CoB(100) (Pnma), 10.2 Å slab
functional: r²SCAN
work function: 4.28 eV

HgGeSe<sub>2</sub> (Pmn2<sub>1</sub>)
functional: GGA-PBEsol
remark: doubtful: the k-points may have missed a band edge, or a crossing of bands
mean electron effective mass: 0.18 m_e

NbW<sub>3</sub>SSe<sub>7</sub> (P3m1), neutral selenium vacancy (site 6 of 7), 36-atom cell, μ<sub>i</sub> = μ<sub>i</sub>(pure element)
functional: PET-MAD-S 1.6 (machine-learned potential)
remark: doubtful: it includes the strain energy of another functional's geometry
formation energy: 3.40 eV

Pt<sub>2</sub>GeSi (Pmn2<sub>1</sub>)
functional: CHGNet 0.3.0 (machine-learned potential)
volume: 16.6 Å³/atom

MoN (P6<sub>3</sub>/mmc), phosphorus-for-nitrogen substitution, 1/16 substitution
functional: GGA-PBEsol
substitution energy: 1.95 eV

In<sub>3</sub>Al<sub>2</sub>As<sub>4</sub>Sb(11-20) (R3m), 8.6 Å slab
functional: PBE+D3
ionization energy: 4.85 eV

Ir (Cmcm)
functional: GGA-PBEsol
volume: 14.1 Å³/atom
lab value: Ir (Fm-3m): volume 14.15 Å³/atom (diffraction)

KLiMnO<sub>2</sub> (C2/m), neutral oxygen vacancy (5-fold site), supercell of 30 atoms
functional: r²SCAN
remark: doubtful
net spin moment of the cell: 30 μB

GaAl2BAs4 (Pm), neutral As vacancy (site 2 of 4), 32-atom cell
functional: r²SCAN
net spin moment of the cell: 0.996 μB
largest spin moment on one atom: 0.278 μB

Bi<sub>2</sub>Te<sub>3</sub> (R-3m), 2D form, 3 layers thick
functional: PBE+D3(BJ)
cleavage energy: 0.47 J/m2

ScAlN<sub>2</sub> (Pmmn)
functional: DFT-LDA
volume: 9.6 Å³/atom

cubic AlAs(110), 16.2 Å slab
functional: GGA-PBE
mean distance to the nearest neighbour: 2.468 Å
distance between the film's outermost nuclei: 14.65 Å
shortest distance between two atoms: 2.446 Å

SnGe (P3m1), Bi substituting for Ge (next to 4 Ge), 1 in 12
functional: optB88-vdW
substitution energy: 0.27 eV

Ga<sub>2</sub>PAs(100) (Pmn2<sub>1</sub>), 7.9 Å slab
functional: GGA-PBE
electron affinity: 3.78 eV

Nb2CN (Pmm2), neutral N vacancy, 32-atom cell
functional: AM05
density of states within about 0.4 eV of the Fermi level: 0.495 states/eV per atom

BiSbSeTe<sub>2</sub> (R3m), 2D form, 3 layers thick
functional: DFT-LDA
remark: doubtful
ionization energy: 4.87 eV

HfTi<sub>2</sub>(010) (C2/m), 9.2 Å slab
functional: GGA-PBE
work function: 3.26 eV

antifluorite Ir<sub>2</sub>P, neutral iridium vacancy, 24-atom supercell, P-rich conditions
functional: GGA-PBE
formation energy: 0.69 eV

Ni<sub>2</sub>AsI, (11-20)-oriented film, slab thickness of about 8 Å, indexed in the ordered cell, I atoms nearest the surface replaced with Br
functional: GGA-PBE
mean distance to the nearest neighbour: 2.371 Å
height between the outermost atoms: 7.650 Å
distance from a replaced site to the nearest atom of the rest of the film: 2.383 Å

rhombohedral CsGeBr3 (R3m)
functional: DFT-LDA
remark: doubtful
formation energy: -1.52 eV/atom

monoclinic ZnWO<sub>4</sub>(001), 10.0 Å slab
functional: r²SCAN
calculated band gap: 3.51 eV

AgCu<sub>5</sub>Sn<sub>2</sub> (Amm2)
functional: GGA-PBEsol
density of states within about 0.4 eV of the Fermi level: 0.260 states/eV per atom

W<sub>2</sub>Mo<sub>3</sub> (C2/m)
functional: GGA-PBEsol
volume: 15.5 Å³/atom

B1 BaS(110), 6.7 Å slab
functional: GGA-PBEsol
surface energy: 0.79 J/m2